formula, space group, system, functional, remark, result, observed
monoclinic Ta5Rh, "C2/m, No. 12", -, r2SCAN, -, shear modulus 87 GPa; Young's modulus 231 GPa, -
Ti7Sn4, R-3m, -, r²SCAN+rVV10, -, volume 19 Å³ per atom, -
monoclinic ThP2N4, "C2, No. 5", -, r2SCAN, -, shear modulus 75 GPa; Young's modulus 185 GPa, -
tetragonal BeZnSi2P4, "I-4, No. 82", -, HSE06, -, "complexity factor of the holes in HSE06 2.5; hole mass in HSE06, in the lightest direction 0.52 mₑ; hole mass in HSE06, in the heaviest direction 0.54 mₑ; least vertical distance from the holes' band to the next, near its edge, in HSE06 0.01 eV; assured complexity factor of the holes in HSE06 2.5; assured density-of-states mass of the holes in HSE06 0.99 mₑ", -
Mg2InTaO6, R3, -, HSE06, -, "complexity factor of the electrons in HSE06 2.9; electron mass in HSE06, in the lightest direction 1.17 mₑ; electron mass in HSE06, in the heaviest direction 1.19 mₑ; least vertical distance from the electrons' band to the next, near its edge, in HSE06 0.79 eV; assured complexity factor of the electrons in HSE06 2.9; assured density-of-states mass of the electrons in HSE06 2.41 mₑ", -
AlTaBr8, Cmcm, -, r2SCAN, -, electronic permittivity by r2SCAN 3.61, -
orthorhombic holmium orthoferrite, -, -, HSE06, 4f moments left out, magnetic moment 0.0 μB per atom, "saturation moment per atom 0.0082 μB (orthoferrite, in a saturating field, weak ferromagnetic moment of canted antiferromagnet)"
Y2Sc2Ga2O, I4/mmm, -, r²SCAN+rVV10, -, magnetic moment 0.0 μB per atom, -
delafossite copper aluminum oxide, "R-3m, No. 166", interstitial H atom (H_i), "r²SCAN, against HSE06's band edges", -, "defect's donor level, below the conduction-band bottom 2.20 eV; defect's deepest level, from the nearer band edge 1.28 eV; defect's acceptor level, above the valence-band top 2.49 eV; formation energy of interstitial H⁺ at the valence-band top 0.42 eV", -
rhombohedral Mn3Pd5Sn2 (10-11) surface, "R-3m, No. 166", -, r2SCAN, -, surface energy 1.3 J/m², -
LaMn2Si2, I4/mmm, -, r2SCAN, -, volume 19 Å³ per atom, volume 17.96 Å³/atom (diffraction)
monoclinic Ba4Mg(CN2)4F2, "P21/c, No. 14", -, an estimate of Ce³⁺'s light (PBEsol ΔSCF and a learned potential's force constants), -, estimated Stokes shift of Ce³⁺ 0.42 eV; estimated width of each of Ce³⁺'s two emission bands at 300 K 262 meV, -
LaIn15Sb16, Cm, -, r²SCAN+rVV10, -, volume 35 Å³ per atom, -
tetragonal Ga4SnSb2Te, "I-4, No. 82", -, HSE06+D3, -, formation energy -0.2 eV per atom, -
orthorhombic Ca3Bi2O, "Pbam, No. 55", -, r2SCAN, -, volume 27 Å³ per atom, -
RaSrV4N8, P-31m, -, r2SCAN, -, bulk modulus 93 GPa, -